Computed values

Experimentally, PbS0.5Se0.5 (alloy, Fm-3m) has a band gap of 0.33 eV (300 K). Within GW (G0W0@PBEsol), Pb2SeS [P-3m1] (3 + 3 superlattice) is found to have a computed energy band gap of 0.76 eV.
Within r²SCAN, monoclinic Sr4BiSbBr2 [P21/m] ((2,2) superlattice) is found to have an electron effective mass of 0.25 m₀.
hexagonal GdDyH6 [P-6m2] ((1,1) superlattice) was studied in GGA-PBEsol, where its DOS near EF (about ±0.4 eV) equals 0.650 states/eV per atom, its spin polarisation of the electronic states near the Fermi level equals -92.90 % and its maximum spin magnetic moment on a single atom equals 6.790 μ_B.
Within SG4, hexagonal ordered Mg0.5Cd0.5Te [P-6m2] ((2,2) superlattice) is found to have a volume of 26.4 A^3/atom.
orthorhombic Li2Au2SeS [Amm2] ((1,1) superlattice) was studied in WC (remark: doubtful: it includes the strain energy of another functional's geometry), where its E_f equals -0.59 eV per atom.
orthorhombic GdYRu2Pd2 [Imm2] ((1,1) superlattice) was studied in PET-OMat-S (machine-learned potential), where its bulk modulus equals 137 GPa.
orthorhombic CoRuCuAl2 [Pmn21] ((2,2) superlattice) was studied in r²SCAN, where its E_f equals -0.36 eV per atom.
Measurements on CeAgGe (P63mc) find an ordered moment of 1.6 μB (for Ce, neutron powder diffraction). Within MVS, hexagonal CeAgGe [P63mc] (remark: doubtful: the cells may be in different spin or electronic states, so their differences needn't come from the stated change) is found to have a maximum spin magnetic moment on a single atom of 0.978 μ_B.
Within MS2, tetragonal AgCuCdSnS4 [I-4] (remark: doubtful: it includes the strain energy of another functional's geometry) is found to have an E_f of -0.35 eV per atom.
orthorhombic MnCoSi [Pnma] was studied in optPBE-vdW (remark: doubtful: it includes the strain energy of another functional's geometry), where its E_f equals -0.37 eV per atom.
Experiment gives SnSeS (alloy, P-3m1) a band gap of 1.59 eV (nanostructure, diffuse reflectance). SnSeS [I212121] (1 + 1 superlattice) was studied in HSE, where its computed energy band gap equals 2.71 eV.
CsZnP [P63/mmc] was studied in r²SCAN, where its volume equals 28.2 A^3/atom.
In the lab, PbS (Fm-3m) shows a longitudinal speed of sound of 3460 m/s (NaCl type), a transverse speed of sound of 1910 m/s (NaCl type) and a Debye temperature of 225 K (cubic NaCl, calorimetric, 3-D Debye fit to heat capacity, 50 K to room temperature). Within r²SCAN, galena (PbS) [Fm-3m] is found to have a longitudinal wave speed cL in a polycrystal of 3.683 km s⁻¹, a polycrystalline transverse sound velocity of 2.082 km s⁻¹ and an elastic-constant Debye temperature TD of 230.8 K.
Within EV93, AlAs [P42/mnm] is found to have a median optical excitation energy of 4.674 eV.
As measured, Mo3Si (Pm-3n) has a band gap of 0 eV (a metal, no gap). Within HSE, A15 Mo3Si [Pm-3n] is found to have a computed energy band gap of 0.00 eV.
tetragonal Sc2AuCd [P4/mmm] was studied in AM05 (remark: doubtful: it includes the strain energy of another functional's geometry), where its E_f equals -0.57 eV per atom.